Li₃Ti₃Ir₃Sn₂Si (space group Imm2) by GGA-PBEsol -> bulk modulus B_0 162 GPa
KNa2BiBr6 (space group R3), -0.8% biaxial strain in the (0001) plane by r2SCAN meta-GGA -> elastic strain energy 0.333 meV/atom, ⟨σ_∥⟩ (tension positive) -0.199 GPa
KHO (space group P21) by r2SCAN+D3(BJ) -> ε_∞ (isotropic average) 2.366, long-wavelength index of refraction (isotropic average) 1.538 [measured: KHO (orthorhombic): refractive index 1.497 (at 589 nm, greatest principal value)]
Co₃PtN (space group Pm3̄m), (001) plane strained biaxially by -2% by DFT-LDA -> average DOS within approximately ±0.2 eV of the Fermi level 1.069 states/eV per atom, spin polarization around the Fermi energy -63.89 %, largest single-site spin moment (m_max) 1.479 μ_B
B₃N₂P (space group Imm2), (100) plane strained biaxially by -0.5% by r2SCAN meta-GGA -> longest B–neighbour distance in the first coordination sphere 1.666 Å, ε_zz (z normal to the (100) plane) 0.138 %
CaCuSb (space group P4/nmm) by SevenNet-l3i5 (machine-learned potential) -> highest Γ-point phonon frequency of the simulation cell 165.9 cm-1
Ba₂Ag (space group I4/mmm) by HSE06 hybrid DFT (remark: without LO-TO splitting) -> maximum zone-center phonon frequency (no LO-TO splitting) 87 cm-1
KVCl₆ (space group R3̄) by BEEF-vdW -> mean atomic volume 28.1 A^3/atom
Rn (space group P63/mmc), at 3 GPa by r2SCAN+D3(BJ) -> calculated band-gap energy 5.42 eV
YInSSe (space group R3m) by HSE06 hybrid DFT -> calculated minimum direct band gap 2.435 eV
cubic antiperovskite Ca₃SnO by GGA-PBEsol (remark: without LO-TO splitting) -> maximum zone-center phonon frequency (no LO-TO splitting) 297 cm-1
LiAlSn₂O₆ (space group R3) by GGA-PBEsol -> calculated minimum direct band gap 2.621 eV
YRhCoP₂ (space group I4̄m2) by SevenNet-0 (machine-learned potential) (remark: not the ground state; without LO-TO splitting) -> maximum zone-center phonon frequency (no LO-TO splitting) 360 cm-1
BaAu (space group P63/mmc) by GGA-PBEsol -> bulk modulus B_0 40 GPa
CrB-type tantalum monoboride by MACE-MPA-0 (machine-learned potential) -> mean atomic volume 11.3 A^3/atom [measured: volume 11.21 Å³/atom (diffraction)]
LiAgS (space group F4̄3m) by PET-OMAD-S (machine-learned potential) (remark: without LO-TO splitting) -> maximum zone-center phonon frequency (no LO-TO splitting) 267 cm-1
SrAg₂S₂ (space group P3̄m1) by HISS+SOC -> mean atomic volume 22.3 A^3/atom
Pb₆S₃Se₂Te (space group P3m1) by GGA-PBEsol -> hole effective mass m_h* harmonically averaged over directions 0.402 mₑ, c11 49.38 GPa, c12 52.12 GPa, c13 15.00 GPa, c33 102.8 GPa
Ca₃Zn₃Bi₂SbH₃ (space group R3) by PET-MAD-S 1.6+D3(BJ) (machine-learned potential) -> isotropic aggregate V_S 2.145 km s⁻¹, Debye characteristic temperature from elastic data 262.4 K
SrCO3 (space group R3m), +2% uniaxial strain along [1-100] by MACE-MPA-0 (machine-learned potential) -> mean atomic volume 13.8 A^3/atom [measured: unstrained SrCO3 (Pnma): volume 12.84 Å³/atom (diffraction)]
Ta₂RhAu₃ (space group Pm) by r2SCAN meta-GGA -> density ρ 17.56 g/cc, average nearest-neighbor distance 2.771 Å, mean Rh–neighbor distance (12 nearest neighbors) 2.860 Å, mean Au–neighbor distance (12 nearest neighbors) 2.869 Å
VCuAu₂ (space group I4̄m2) by HSE06 hybrid DFT (remark: not the ground state; doubtful: the cell isn't fully relaxed) -> calculated band-gap energy 0.00 eV
Al₆P₅As (space group P4̄m2), [001] axis strained by +1.6%, remaining dimensions unchanged by RS-DDH -> calculated band-gap energy 2.08 eV
CuCo₅ (space group P6̄2m) by AM05 -> calculated band-gap energy 0.00 eV